DFT results

Sn2SeTe in R-3m by DFT (PBEsol) => density 6.441 g/cm³, mean distance to the nearest neighbour 3.025 Å, lattice constant a 4.332 Å, lattice constant c 21.13 Å, mean distance from the Sn site to its 6 nearest neighbours 3.060 Å
HfW2VN2 in P4mm by SevenNet-0 (machine-learned potential) => elastic constant C44 84.34 GPa, Poisson's ratio (Hill average) 0.359, longitudinal speed of sound in a polycrystal 5.451 km/s, transverse speed of sound in a polycrystal 2.559 km/s, elastic Debye temperature 372.1 K
Cr1 O4 Ta1 in Cmmm, orthorhombic, -3% biaxial strain in the (001) plane, other dimensions held by r2SCAN meta-GGA => largest spin moment on one atom 2.834 μB
ordered Ge0.5Sn0.5O2 in P312, trigonal by MACE-MPA-0+D3(BJ) (machine-learned potential) => volume 21 Å³/atom
ordered In0.25Ga0.25Al0.5Sb in P3m1, trigonal, P3m1 order with 10% unlike pairs by DFT (PBEsol) => density 4.953 g/cm³, mean distance to the nearest neighbour 2.684 Å, lattice constant a 4.404 Å, lattice constant c 28.96 Å
Zr3Ge3N8 in C2, +1% biaxial strain in the (100) plane by DFT (PBEsol) => volume 13 Å³/atom
Co1 Mn1 Ni1 Pt1 in Pmmm, orthorhombic, -2.25% biaxial strain in the (100) plane by DFT (PBEsol) => volume 12 Å³/atom
Co3 Ir2 Si10 in R-3m, rhombohedral, -2.4% biaxial strain in the (010) plane by r2SCAN meta-GGA => volume 13 Å³/atom
Mn1 Te1 in P6_3/mmc, hexagonal, +1% biaxial strain in the (11-20) plane by DFT (PBE) => net moment 0.0 μB/atom
Li2SnWO6 in R3 by DFT (PBEsol) => mean electron mass 0.80 m_e
Li5TaO5 in C2/m by DFT (PBE) (remark: doubtful) => hole mass (harmonic mean over directions) 1.796 m_e
Sb2SSeTe in R3m, -2.25% biaxial strain in the (0001) plane, other dimensions held by r2SCAN+rVV10 => energy relative to the unstrained cell 11.11 meV/atom, mean in-plane stress, positive in tension -2.923 GPa
alpha-Ge3N4 by PET-OMAD-S (machine-learned potential) => shear modulus (Hill average) 87.41 GPa, Young's modulus (Hill average) 224.0 GPa, elastic constant C11 291.6 GPa, elastic constant C12 115.5 GPa, elastic constant C13 101.4 GPa, elastic constant C33 314.6 GPa; vs observed: Ge3N4 (Fd-3m): shear modulus 188 GPa (laser ultrasonics)
CdZn3S2Se2 in P3m1 by SCAN => computed smallest direct gap 1.620 eV
fluorite-type CoSi2 in Fm-3m, -0.75% biaxial strain in the (110) plane by DFT (PBEsol) => density of states within about 0.2 eV of the Fermi level 0.337 states/eV per atom, mean Fermi velocity 7.538 10⁵ m/s, energy relative to the unstrained cell 1.566 meV/atom, mean in-plane stress, positive in tension -2.660 GPa
α-Mg3Sb2, +0.5% biaxial strain in the (11-20) plane by DFT (PBEsol) => energy relative to the unstrained cell 0.315 meV/atom, mean in-plane stress, positive in tension 0.392 GPa